Computed values

We ran HISS on tetragonal Mo5Ge3 (I4/mcm, tetragonal) and found that its density of states within about 0.4 eV of the Fermi energy is 0.470 states/eV per atom. When monoclinic Ru5Rh (C2/m, monoclinic) is calculated with SevenNet-0 (machine-learned potential), the volume is 14.0 Å³ per atom. When monoclinic Ta2PdS6 (C2/m, monoclinic) ((001)-plane biaxial strain: +0.75%) is calculated with rev-vdW-DF2, the calculated band gap E_g is 0.00 eV. As measured, Ta2PdS6 (C2/m) has a band gap of 0.82 eV (nanostructure, 3 layers). We ran r²SCAN on tetragonal zirconium silicate (ZrSiO4) (I4_1/amd, tetragonal) and found that its volume is 11.0 Å³ per atom. In experiments on it, the volume is 10.94 Å³/atom (diffraction). We ran BEEF-vdW on tetragonal CaNi2AlAs (I-4m2, tetragonal) and found that its formation energy from the elements is -0.43 eV atom⁻¹. We ran r2SCAN+rVV10 on orthorhombic W2Ru5Ni (Amm2, orthorhombic) and found that its volume is 13.6 Å³ per atom. We ran sX-LDA on triclinic Rb2BaZn2S4 (P-1, triclinic) (P-1 chemical order, 50% hetero-pairs) and found that its calculated band gap E_g is 2.41 eV. We ran B3PW91 on triclinic GaAlSTeSe (P1, triclinic) (-1.5% biaxial strain parallel to (100), zero out-of-plane strain) and found that its calculated band gap E_g is 3.21 eV. When trigonal CrMoCN (P3m1, trigonal) ((0001)-plane biaxial strain: +2%) is calculated with PBEsol, the density of states within about 0.2 eV of the Fermi energy is 0.514 states/eV per atom, the average Fermi velocity is 3.918 10⁵ m/s, the strain energy is 15.55 meV atom⁻¹ and the avg. in-plane stress (+ = tension) is 13.48 GPa. When CoCu8 (I4/mmm) is calculated with PBEsol, the volume is 11.2 Å³ per atom. When trigonal PbHg5S6 (P3m1, trigonal) is calculated with PET-OMat-S (machine-learned potential) (remark: without LO-TO splitting), the highest Γ-point phonon frequency is 261 cm^-1. When CaCoNiSi2 (I-4m2) (on the lattice of CaCoNiGe2) is calculated with LDA, the net magnetic moment μ is 0.00 Bohr magnetons per atom. When tetragonal LaCoNb2O7Br (P4/mmm, tetragonal) ((001)-plane biaxial strain: +1.5%) is calculated with PET-OMat-S (machine-learned potential), the volume is 15.8 Å³ per atom. When BaNbP2 (R-3m) is calculated with r²SCAN, the θ_D from elastic constants is 366.2 K. When hexagonal Hf6CoSe2 (P-62m, hexagonal) (+2.4% uniaxial deformation along [1-100]) is calculated with rVV10, the volume is 19.4 Å³ per atom. We ran PBEsol on NaZn2AlSe4 (Aem2) and found that its formation energy from the elements is -0.76 eV atom⁻¹. We ran r²SCAN on orthorhombic Au6InSn (Cmmm, orthorhombic) (+0.75% shear deformation between [100] and [010]) and found that its average nearest-neighbor distance is 2.802 angstrom, its shortest center-to-vertex distance in the Sn coordination polyhedron is 2.837 angstrom and its distance from Sn to its farthest first-shell neighbor is 2.998 angstrom. When trigonal Cd4Zn2S3Te3 (P3m1, trigonal) is calculated with LDA (remark: doubtful: it includes the strain energy of another functional's geometry), the formation energy from the elements is -0.52 eV atom⁻¹. We ran r²SCAN on hexagonal Hf2N2Se (P6_3/mmc, hexagonal) and found that its volume is 14.8 Å³ per atom. When Sn4Ge4SeSTe6 (P-1) (+2.4% biaxial strain in the (001) plane, other dimensions held) is calculated with PET-MAD-S 1.6 (machine-learned potential), the strain energy is 10.56 meV atom⁻¹ and the avg. in-plane stress (+ = tension) is 2.356 GPa. We ran PBEsol on tetragonal Mn2Ga5 (P4/mbm, tetragonal) ((001)-plane biaxial strain: -4.5%) and found that its volume is 13.2 Å³ per atom. As measured, unstrained Mn2Ga5 (P4/mbm) has a volume of 15.19 Å³/atom (293 K, diffraction). When tetragonal BeCd2HgS4 (I-42m, tetragonal) is calculated with PBEsol, the formation energy from the elements is -0.60 eV atom⁻¹. When monoclinic CoCu6 (C2/m, monoclinic) is calculated with vdW-DF (remark: doubtful: it includes the strain energy of another functional's geometry), the formation energy from the elements is 0.13 eV atom⁻¹. When Nb2Re2S7Te (Pm) (+0.5% uniaxial strain along [010]) is calculated with rev-vdW-DF2, the calculated band gap E_g is 0.56 eV.